Formula; Space group; Theory; Result; experiment
VNbC2; P-6m2, #187; DFT (PBE); "lattice constant a 2.963 angstrom; c-axis lattice parameter 5.529 angstrom; crystal density 6.631 g/cm^3; avg. NN distance r_NN 2.174 angstrom; smallest first-neighbour distance of vanadium 2.147 angstrom; longest V–X distance (X = first-shell neighbor) 2.147 angstrom"; -
α-quartz SiO2; P3121; non-SCC DFTB (tight binding); volume 12.3 A^3/atom; volume 12.56 Å³/atom (diffraction)